Calculated properties

compound	symmetry	functional	result	measured
orthorhombic Be1 Co1 O4 Si1	I212121	r2SCAN+U	net moment 0.0 μB/atom	-
tetragonal Ag1 Cl6 Cs2 Na1	I4/mmm	r2SCAN+rVV10	energy of formation -1.6 eV/atom	-
orthorhombic Ca1 F6 Fe1 Sr1	Imm2	r2SCAN	volume 13 Å³/atom	-
Ho4OsCu3	Cmmm	r2SCAN	density 10.80 g/cm³; energy above competing phases 6 meV/atom; states at Fermi level 0.53 per eV per atom	-
tetragonal K1 Li2 Te2	I4/mmm	PBE	density 3.59 g/cm³; energy above competing phases 85 meV/atom; cohesive energy 2.68 eV/atom; states at Fermi level 0.56 per eV per atom	-
tetragonal K1 Np1 O6 Ra2	I4/m	HSE06	theoretical band gap 3.2 eV	-
Bi2O2S	Pnnm	PBE	energy of formation -0.9 eV/atom	-
monoclinic Si	P2/m	r2SCAN	density 2.08 g/cm³; energy above competing phases 138 meV/atom	Si (Fd-3m): density = 2.33 g/cm³ (bulk)
perovskite BaUS3	-	PBE	energy of formation -1.7 eV/atom	-
rhombohedral Cr1 K1 Te2	R3m	r2SCAN	density 4.83 g/cm³; energy above competing phases -34 meV/atom; cohesive energy 3.03 eV/atom	-
half-Heusler TmNiBi	-	r2SCAN	volume 22 Å³/atom	-
orthorhombic Cr2B	-	r2SCAN	largest atomic moment 1.05 μB; magnetisation 0.00 T; size of the spin polarisation at Fermi level 0.0 %; lead of parallel spins over the best other order -20 meV per magnetic atom	-
Sr2NbN3	C2/c	HSE06	energy of formation -1.1 eV/atom	-
orthorhombic Mn2 O1 S1	Pmc21	PBE	energy of formation -1.0 eV/atom	-
monoclinic Li1 O4 Re1	Cm	PBE	volume 28 Å³/atom	Li1 O4 Re1 (P-1): volume = 14.47 Å³/atom (diffraction)
KCaP	P4/nmm	PBE	density 1.92 g/cm³; energy above competing phases -58 meV/atom; cohesive energy 2.90 eV/atom	-
cubic Fe1 Ga1 Ni6	Fm-3m	PBE	net moment 0.7 μB/atom	-
Sr2MnGaO5	Ima2	r2SCAN+U	volume 13 Å³/atom	volume = 13.46 Å³/atom (diffraction)
perovskite KNiF3	Pm-3m	DFT (HSE06)	band gap of the HSE06 run from which G0W0 starts 6.22 eV	-
tetragonal Er1 Ir1 Pt1 Si2	P4/nmm	PBE	volume 17 Å³/atom	-
Nb2Co3Si Laves phase	-	r2SCAN	density 8.60 g/cm³; energy above competing phases 33 meV/atom; cohesive energy 5.64 eV/atom; states at Fermi level 0.98 per eV per atom	-
tetragonal Bi2 F2 S1 Se1	P4/nmm	r2SCAN	electronic permittivity by r2SCAN 12.29	-
monoclinic Na1 O6 U1 V1	P21/c	r2SCAN	density 5.22 g/cm³; energy above competing phases -14 meV/atom; cohesive energy 5.99 eV/atom	-
monoclinic Eu2 Ge2 O7	C2/m	r2SCAN	volume 15 Å³/atom	-